Computed values

orthorhombic BaSr2CaS4 in Cmmm, orthorhombic, -2% biaxial strain in the (001) plane; HSE; theoretical smallest direct gap: 3.160 eV; hole mass (harmonic mean over directions): 0.537 m_e; energy relative to the unstrained cell: 7.450 meV/atom; mean in-plane stress, positive in tension: -2.202 GPa
tetragonal Ca2Ni2O5 in P4/mmm, tetragonal; HSE (remark: doubtful); theoretical smallest direct gap: 0.962 eV
hexagonal Bi2Si3S9 in P6_3/m, hexagonal; HSE06+D3; theoretical smallest direct gap: 2.848 eV
rhombohedral SrPtBr6 in R-3m, rhombohedral; optB88-vdW; theoretical smallest direct gap: 0.876 eV
trigonal InGa3Al4N8 in P3m1, trigonal, +0.75% uniaxial strain along [0001]; HSE; theoretical smallest direct gap: 2.541 eV; hole mass (harmonic mean over directions): 0.799 m_e; energy relative to the unstrained cell: 0.720 meV/atom; uniaxial stress, positive in tension: 2.653 GPa
MgCd3S2Se2 in R3m; r2SCAN+D4; theoretical smallest direct gap: 0.877 eV
monoclinic HfZrMo4O16 in C2/m, monoclinic, +3% uniaxial strain along [100]; HSE; theoretical smallest direct gap: 4.429 eV
triclinic CH2N4 in P1, triclinic; HSE12s; theoretical smallest direct gap: 6.956 eV
monoclinic HfZrS3Se in Pm, monoclinic; HSE06+D3(BJ); theoretical smallest direct gap: 1.430 eV; hole mass (harmonic mean over directions): 0.559 m_e
cinnabar-type HgSe, +3.6% shear strain between [11-20] and [1-100]; LDA (VWN); theoretical smallest direct gap: 0.765 eV [experiment: unstrained HgSe (F-43m): band gap = 0.0 eV (zero-gap material)]
HfS3 in P21/m, +0.5% uniaxial strain along [010]; SCAN0; theoretical smallest direct gap: 2.932 eV [experiment: HfS3 (monoclinic ZrSe3-type, P21/m): smallest direct gap = 2.3 eV (nanostructure, UV-vis-NIR absorption)]
P in R-3m, -1.2% uniaxial strain along [0001]; r2SCAN+D3(BJ); theoretical smallest direct gap: 3.004 eV [experiment: unstrained P (black phosphorus (orthorhombic), Cmce): band gap = 0.33 eV (4.4 K, scanning tunneling spectroscopy)]
B1 ScN, -0.75% biaxial strain in the (110) plane; HSE; theoretical smallest direct gap: 1.924 eV; energy relative to the unstrained cell: 2.053 meV/atom; mean in-plane stress, positive in tension: -3.926 GPa [experiment: unstrained ScN (rock-salt, Fm-3m): smallest direct gap = 2.1 eV]
monoclinic Sr2Ge3Se8 in C2/m, monoclinic, at 1 GPa; r²SCAN (remark: doubtful: the gap is so narrow that the bands may be crossed or inverted); theoretical smallest direct gap: 0.120 eV
monoclinic InAsS in C2/m, monoclinic, on the lattice of InSbS; HSE06+D3(BJ); theoretical smallest direct gap: 1.516 eV
triclinic C16H11ClO in P1, triclinic; r2SCAN+rVV10; theoretical smallest direct gap: 2.343 eV
tetragonal Ag2InAsSe4 in I-4, tetragonal, on the lattice of Ag2InAsTe4; r²SCAN; theoretical smallest direct gap: 1.369 eV
SiP2O7 in P63/m, +1% biaxial strain in the (0001) plane; GGA-PBEsol; theoretical smallest direct gap: 5.920 eV
monoclinic MgCd2Te3 in Cc, monoclinic, +1% uniaxial strain along [010]; MN12-SX; theoretical smallest direct gap: 2.049 eV
monoclinic W2Mo2S2Te5Se in Cm, monoclinic, -1.5% biaxial strain in the (001) plane; r2SCAN+D3(BJ); theoretical smallest direct gap: 1.185 eV
SrTlO6I in P312, -3% uniaxial strain along [1-100]; HSE; theoretical smallest direct gap: 3.460 eV; energy relative to the unstrained cell: 4.922 meV/atom; uniaxial stress, positive in tension: -3.310 GPa
NaGeBiTe3 in P3m1, +1% uniaxial strain along [0001]; DD-r2SCANH; theoretical smallest direct gap: 1.494 eV
tetragonal CuAlSiTe4 in I-4, tetragonal; M06-HF; theoretical smallest direct gap: 6.901 eV
rhombohedral C4SO7 in R3, rhombohedral; HSE; theoretical smallest direct gap: 3.805 eV